We ran GGA-PBEsol on vacancy-ordered double perovskite Rb2PtCl6 [Fm-3m] and found that its volume is 26.9 Å³/atom. When it is measured, the volume is 26.82 Å³/atom (diffraction).
When KGeO6I [P312] (-1.2% uniaxial strain along [1-100]) is calculated with optB88-vdW, the volume is 15.4 Å³/atom.